Simulation summary

GeN₂Sc₃ (space group P6₃/mmc)
functional: r2SCAN+rVV10
total magnetic moment per atom: 0.00 μB per atom

mullite-type Al₄Bi₂O₉
functional: the RPA on the bulk modulus (on r2SCAN's orbitals)
B_RPA: 120.7 GPa
experiment: bulk modulus 122 GPa (synchrotron powder XRD in diamond anvil cell)

MnAlB (manganese aluminum boride) (space group C2/m)
functional: DFT (r2SCAN)
atomic volume: 10.4 Å³/atom

Zr-Ru-Zn compound ZrRuZn₄ (space group F4̄3m)
functional: DFT (r2SCAN)
total magnetic moment per atom: 0.00 μB per atom

Sr5B4TeO14 (space group P4/mnc)
functional: hybrid DFT (HSE06)
calculated band gap Eg: 4.68 eV

Cd₂SiTe₄ (space group I4̄2m)
functional: r2SCAN+rVV10
ΔHf: -0.32 eV/atom

MgNi₂Si₂ (magnesium nickel silicide) (space group Cmcm)
functional: DFT (r2SCAN)
total magnetic moment per atom: 0.00 μB per atom

fct FePt
functional: DFT (r2SCAN)
bulk elastic modulus: 218 GPa
experiment: FePt (L1_0 tetragonal, P4/mmm): bulk modulus 231 GPa (300 K, high-pressure synchrotron powder XRD)

BaSrCaMoO6 (space group F-43m)
functional: DFT (r2SCAN)
ion-clamped dielectric constant (r²SCAN): 4.37

AlPS4 (space group P-42c)
functional: diffusion Monte Carlo on cohesion (with LDA's fixed nodes)
cohesive energy E_coh from diffusion quantum Monte Carlo: 3.82 eV/atom

Y2(SeO3)2(SeO4) (space group C2/c)
functional: hybrid DFT (HSE06)
ΔHf: -1.81 eV/atom

Ag₂CdSiTe₄ (space group I4̄2m)
functional: hybrid DFT (HSE06)
calculated band gap Eg: 1.11 eV

BaFe₂O₁₄P₄ (space group P1̄)
functional: r2SCAN+U
elastic shear modulus: 45 GPa
Young's modulus (Y): 106 GPa

HgSTe₂Zn₂ (space group Cmc2₁)
functional: r2SCAN+rVV10
ΔHf: -0.48 eV/atom

ZnBeO₂ (zinc beryllium oxide) (space group Pna2₁), (320) face
functional: DFT (r2SCAN)
surface energy γ: 1.28 J/m²

CsBa₂Al₂F₁₁ (cesium barium aluminum fluoride) (space group I4/mmm)
functional: DFT (r2SCAN)
ΔHf: -3.97 eV/atom

B₂Ba₂Fe₂MgO₁₈P₄ (space group P1)
functional: PBEsol+DMFT at 600 K
magnetic-ion contribution to the states at the poorer edge of the DMFT gap (0 if there is no gap or a wide band sets it): 84 %

YNiSi₃ (yttrium nickel silicide) (space group Cmmm)
functional: DFT (r2SCAN)
atomic volume: 16.2 Å³/atom
experiment: YNiSi3 (Amm2): volume 16.59 Å³/atom (diffraction)

AcPt4Hg (space group F-43m), (111) surface
functional: DFT (r2SCAN)
surface energy γ: 1.34 J/m²

Al₂O₇Si₂ (space group C2/c)
functional: DFT (r2SCAN)
density: 3.192 g/cc
energy above the lowest-energy combination of other phases: 8 meV atom⁻¹
cohesive energy Ec: 6.44 eV/atom
experiment: Al2O7Si2 (metakaolinite): density 2.6 g/cm³ (298 K)

SrCd2As2 (space group P-3m1)
functional: the RPA on formation and cohesion (on r2SCAN's orbitals)
remark: from grey As
RPA-calculated E_form: -0.74 eV/atom

Sn₅Se₆ (tin selenide) (space group C2/m)
functional: r2SCAN+rVV10
atomic volume: 27.7 Å³/atom

As₄S₈Si (space group F4̄3m)
functional: r2SCAN+rVV10
density: 3.42 g/cc
energy above the lowest-energy combination of other phases: 80 meV atom⁻¹
cohesive energy Ec: 3.43 eV/atom

orthorhombic BMn₂, (001) face
functional: DFT (r2SCAN)
surface energy γ: 2.78 J/m²